DFT results

B₄P₃As (No. 156) by rMGGAC => calculated smallest direct gap 2.992 eV
Zn₅CdGeO₈ (No. 71), on the lattice of Zn5CdSnO8 by PBEsol => calculated smallest direct gap 0.432 eV
WGeO₄ (No. 52), +1% biaxial strain in the (001) plane by r²SCAN => calculated smallest direct gap 1.517 eV
barium calcium zinc sulfide (BaCaZnS₃) (No. 63) by HSE12s => calculated smallest direct gap 3.325 eV
Ca₄Mg₂As₂BiSb (No. 8), +0.5% uniaxial strain along [001] by HSE06 => calculated smallest direct gap 1.646 eV
Mo₃Se₄Te₂ (No. 156) by HSE06+D3 => calculated smallest direct gap 1.118 eV
C24H12 (P21/c), at 1 GPa by HISS => calculated smallest direct gap 3.221 eV; vs experiment: C24H12 (P21/c): optical gap 2.8 eV (film, 100 nm, electron energy-loss spectroscopy)
Cd3Sn2S3Te2 (Cm), on the lattice of Pb3Sn2S3Te2 by BEEF-vdW (remark: doubtful: the gap is so narrow that the bands may be crossed or inverted) => calculated smallest direct gap 0.308 eV